DFT results

Crystal, Symmetry, Theory, Calculated bandgap energy [eV], measured
GaSiSe, R-3m, DFT-HSE06, 1.7, -
Ge1 Na2 Se3, No. 14, r2SCAN+rVV10, 2.2, band gap = 2.6 eV (absorption edge in optical transmission)
H1 I1 Rb2 S1, No. 11, G0W0 with spin-orbit coupling, 6.0, -
Ba4 Ge1 Se8 Si1, No. 26, DFT-HSE06, 2.4, -
LuScSiO5, C2/c, DFT-r2SCAN, 5.2, -
Bi1 Si1 Te3, No. 162, r2SCAN+D4, 1.0, Bi1 Si1 Te3 (R-3): band gap = 0.25 eV (infrared absorption edge)
B3 In1 O9 Sr3, No. 148, DFT-HSE06, 5.6, -
Cd1 O6 V2, No. 60, DFT-HSE06, 3.7, -